trigonal Al<sub>2</sub>InNAs<sub>2</sub> [P3m1, trigonal], -1.5% equibiaxial strain in (0001); r2SCANh (remark: doubtful: the k-mesh, or the interpolation on it, may be too coarse); theoretical E<sub>g</sub>: 0.19 eV
monoclinic La<sub>3</sub>NOSe<sub>2</sub> [C2/m, monoclinic]; r²SCAN; theoretical E<sub>g</sub>: 2.17 eV
trigonal Al<sub>3</sub>RhPd<sub>2</sub> [P-3m1, trigonal]; HSE; theoretical E<sub>g</sub>: 0.00 eV
Al2PSb [P-4m2], -2% biaxial strain in the (110) plane; HSE; theoretical E<sub>g</sub>: 1.12 eV
orthorhombic SnO<sub>2</sub> [Pnma, orthorhombic], in the unit cell of PbO<sub>2</sub>; MS-B86bl; theoretical E<sub>g</sub>: 0.50 eV; vs experiment: SnO2 (P42/mnm): band gap 3.5 eV (n-type electrode)
tetragonal Ni<sub>2</sub>ZrP<sub>2</sub> [I4/mmm, tetragonal]; HSEsol; theoretical E<sub>g</sub>: 0.00 eV
rhombohedral Cd<sub>5</sub>HgS<sub>4</sub>Te<sub>2</sub> [R3, rhombohedral]; GGA-PBEsol; theoretical E<sub>g</sub>: 0.16 eV
tetragonal ZnAu<sub>2</sub>Sc<sub>2</sub>Al<sub>3</sub> [P-4m2, tetragonal]; optB86b-vdW; theoretical E<sub>g</sub>: 0.00 eV
orthorhombic LaGeN<sub>2</sub>F [Cmcm, orthorhombic]; GGA-PBEsol; theoretical E<sub>g</sub>: 1.34 eV
trigonal Be<sub>2</sub>LiNaSb<sub>2</sub> [P-3m1, trigonal]; HSE; theoretical E<sub>g</sub>: 1.39 eV
cubic WSe<sub>3</sub> [Pm-3m, cubic]; GFN1-xTB (tight binding); theoretical E<sub>g</sub>: 0.00 eV
cubic RuLa [Pm-3m, cubic]; HSE; theoretical E<sub>g</sub>: 0.00 eV
rhombohedral BiCa<sub>2</sub>Br [R-3m, rhombohedral], in the unit cell of Ca<sub>2</sub>BiI; HSE; theoretical E<sub>g</sub>: 1.17 eV
rhombohedral AlLuB<sub>2</sub>O<sub>6</sub> [R-3, rhombohedral]; HSEsol; theoretical E<sub>g</sub>: 7.62 eV
monoclinic Cd<sub>3</sub>LiTlO<sub>4</sub> [Cm, monoclinic], in the unit cell of CsLiCd<sub>3</sub>O<sub>4</sub>; r²SCAN; theoretical E<sub>g</sub>: 1.61 eV
rhombohedral Sb<sub>2</sub>ScAlO<sub>6</sub> [R3m, rhombohedral], +1.5% shear deformation between [1-100] and [0001]; HLE17; theoretical E<sub>g</sub>: 3.93 eV
tetragonal Ac<sub>2</sub>SeSBr<sub>2</sub> [P-4m2, tetragonal]; HSE12s; theoretical E<sub>g</sub>: 3.79 eV
orthorhombic InYO<sub>3</sub> [Pna2<sub>1</sub>, orthorhombic]; GGA-PBEsol; theoretical E<sub>g</sub>: 2.73 eV; vs experiment: InYO3 (P63cm): band gap 3.8 eV (powder, diffuse reflectance edge)
NiAs-type TiSe, -1% equibiaxial strain in (11-20); HISS; theoretical E<sub>g</sub>: 0.00 eV
TeS2 [C2]; M08-HX; theoretical E<sub>g</sub>: 4.34 eV
tetragonal HfOSe [P4/nmm, tetragonal], in the unit cell of HfOS; HSE; theoretical E<sub>g</sub>: 1.24 eV
Li5AgCu4 [Cmmm], -1.5% uniaxial strain along [100]; HSE12; theoretical E<sub>g</sub>: 0.00 eV
rhombohedral Rb<sub>4</sub>SeTe [R-3m, rhombohedral], -2.4% equibiaxial strain in (11-20); evGW0@r2SCAN; theoretical E<sub>g</sub>: 3.64 eV
orthorhombic Mn<sub>2</sub>B<sub>2</sub>Si [Cmmm, orthorhombic], -2.4% biaxial (001) strain at constant perpendicular cell length; HSE; theoretical E<sub>g</sub>: 0.00 eV
GeSb2S4 [R-3m]; HSE; theoretical E<sub>g</sub>: 0.78 eV
trigonal B<sub>2</sub>NP [P3m1, trigonal], -1.5% equibiaxial strain in (11-20); HSE; theoretical E<sub>g</sub>: 1.03 eV
orthorhombic LaSeCl [Pnma, orthorhombic], in the unit cell of LaTeCl; DD-r2SCANH; theoretical E<sub>g</sub>: 3.01 eV
cubic Co<sub>3</sub>VS<sub>4</sub> [P-43m, cubic], in the unit cell of VCo<sub>3</sub>Se<sub>4</sub>; HSE12s; theoretical E<sub>g</sub>: 0.00 eV
Hf3Zr2S6Se4 [P3m1], at 1 GPa; HISS; theoretical E<sub>g</sub>: 1.14 eV
monoclinic Sn<sub>3</sub>ZrSe<sub>8</sub> [P2/m, monoclinic]; HSE (remark: doubtful); theoretical E<sub>g</sub>: 0.34 eV
orthorhombic InGa<sub>2</sub>NAs<sub>2</sub> [Imm2, orthorhombic]; HSEsol+SOC; theoretical E<sub>g</sub>: 0.27 eV
tetragonal SnRhCa [P4/nmm, tetragonal]; HSE; theoretical E<sub>g</sub>: 0.00 eV